Calculated properties

Compound, Symmetry, Case, observed, Theory, Remark, Result
InGa3Se4, "P3m1, No. 156", -, -, PET-OMat-S+D3(BJ) (machine-learned potential), -, V/N 25.7 Å^3/atom
CuPt-type InGaAs2, -, +1.2% isotropic strain within the (0001) plane, -, PBEsol, without LO-TO splitting, ω_max(Γ) 246 cm-1
Hf2ZrGeO8, "Pmm2, No. 25", -, -, MACE-MPA-0 (machine-learned potential), -, V/N 11.2 Å^3/atom
CrVTe4, P2/m, -, -, rev-vdW-DF2, -, formation enthalpy -0.21 eV atom⁻¹
Ba2CdTeS6, I4/m, at 1.5 GPa, -, LDA, -, density of states within about 0.2 eV of the Fermi energy 0.216 states/eV per atom
CuNi4GaSe8, F-43m, +0.75% biaxial strain in the (110) plane, -, PBEsol, -, density of states within about 0.4 eV of the Fermi energy 0.585 states/eV per atom; energy difference ΔE with respect to the unstrained lattice 0.719 meV per atom
HfSn3S8, -, atomically thin sheet, -, r²SCAN, -, mean nearest-neighbor separation 2.560 Å; z_max − z_min of the atomic positions 2.947 Å; lattice parameter along the a axis 3.657 Å; b 12.74 Å; mean distance between the hafnium site and the 6 closest atoms 2.558 Å
Hf2Ti3Mo3N8, "Pm, No. 6", pressurized to 15 GPa, -, LDA, -, density of states within about 0.4 eV of the Fermi energy 0.378 states/eV per atom
β′-TaRu, -, initial structure: P4/mmm, "a = 3.155, c = 3.206 Å (diffraction), density = 14.83 g/cm³ (L1_0)", r²SCAN, -, lattice parameter along the a axis 3.049 Å; c-axis length 3.397 Å; theoretical density 14.83 g cm⁻³; mean nearest-neighbor separation 2.744 Å; minimum nearest-neighbour distance for Ru 2.744 Å
cubic perovskite KBiO3, Pm-3m, -, -, BLYP, -, V/N 17.2 Å^3/atom
La2ScLuO6, "Pm, No. 6", uniaxial strain ε = -0.5% along [001], -, PBE, -, V/N 14.7 Å^3/atom
CuCl, "F-43m, No. 216", with the lattice vectors of CuBr, "unstrained CuCl (sphalerite, F-43m): bulk modulus = 39.3 GPa", MACE-MPA-0 (machine-learned potential), -, bulk elastic modulus 22 GPa
Mn2SSe, "C222, No. 21", +3.38% [001]/[100] shear strain, -, HSE06, -, net spin moment 0.00 Bohr magnetons per atom
InS, -, sheet, -, PBE0@PBE, -, computed E_gap 3.47 eV
RbNaMnO2, "Cccm, No. 66", -, -, PBE+U, -, V/N 17.2 Å^3/atom
ScGd, "Pm-3m, No. 221", -, -, LDA, not the ground state, formation enthalpy 0.06 eV atom⁻¹
NaLaZr2O6, "Cmmm, No. 65", -, -, MACE-MPA-0 (machine-learned potential), -, Voigt–Reuss–Hill shear modulus 81.52 GPa; aggregate Young's modulus Y (VRH) 206.8 GPa; Poisson's ratio from the Hill-averaged bulk and shear moduli 0.269; polycrystalline longitudinal elastic wave velocity vl 7.007 km s⁻¹; transverse sound velocity vt of the polycrystalline aggregate 3.942 km s⁻¹; θD^el 542.6 K
Sn2PtS4Se2, P3m1, at 4 GPa, -, LDA, -, V/N 19.4 Å^3/atom
CeFeRuP2, I-4m2, -, -, LDA, -, V/N 14.6 Å^3/atom
LuZn3PAs2, "P-6m2, No. 187", uniaxial strain ε = +1% along [0001], -, LDA, -, V/N 23.8 Å^3/atom
W6AlSiC4, "P-6m2, No. 187", uniaxial strain ε = +1% along [1-100], -, PBEsol, -, average lateral strain -0.310 %
V5GaC2, I4/mcm, -, -, PBE, -, highest spin magnetic moment among all atomic sites 0.000 Bohr magnetons
InGa3AlP5, R3m, +1.5% biaxial strain in the (0001) plane, -, PBEsol, -, average electron effective mass 0.16 m₀
rock-salt InN, "Fm-3m, No. 225", -, "InN (wurtzite, P63mc): density = 6.916 g/cm³ (X-ray density)", r²SCAN, -, theoretical density 8.474 g cm⁻³; mean nearest-neighbor separation 2.328 Å; lattice parameter along the a axis 4.657 Å; mean distance between the indium site and the 6 closest atoms 2.328 Å
ScInGaN3, P3m1, -, -, PBEsol, doubtful, harmonic average of the effective mass of holes over crystal directions 0.681 m₀
CdMnTe2, "P4/mmm, No. 123", -, -, PBEsol, not the ground state, density of states within about 0.2 eV of the Fermi energy 0.259 states/eV per atom; mean carrier speed at the Fermi energy 6.074 10⁵ m/s; spin polarization ratio near the Fermi energy 65.81 %; highest spin magnetic moment among all atomic sites 4.247 Bohr magnetons
Co2GeSi, "Pmn21, No. 31", -, -, PET-OMat-S (machine-learned potential), -, V/N 12.5 Å^3/atom
Ba4FeNiO8, "Pc, No. 7", +1.5% isotropic strain within the (001) plane, -, CHGNet 0.3.0 (machine-learned potential), -, V/N 17.9 Å^3/atom
Pb2TiRuO6, Fm-3m, on the lattice of Ba2TiRuO6, -, PBE, -, D(EF) 0.261 states/eV per atom; spin polarization ratio near the Fermi energy -99.85 %; highest spin magnetic moment among all atomic sites 1.076 Bohr magnetons
Pd3Ag, "Cmmm, No. 65", -, -, LDA, -, density of states within about 0.2 eV of the Fermi energy 1.102 states/eV per atom; mean carrier speed at the Fermi energy 3.386 10⁵ m/s
Fe7CoPdNi5, "P4mm, No. 99", -1.5% isotropic strain within the (001) plane, -, rSCAN, -, density of states within about 0.4 eV of the Fermi energy 0.624 states/eV per atom; spin polarization ratio near the Fermi energy -58.09 %; highest spin magnetic moment among all atomic sites 2.918 Bohr magnetons
Al3B5N8, "Cm, No. 8", -, -, PBEsol, -, V/N 7.5 Å^3/atom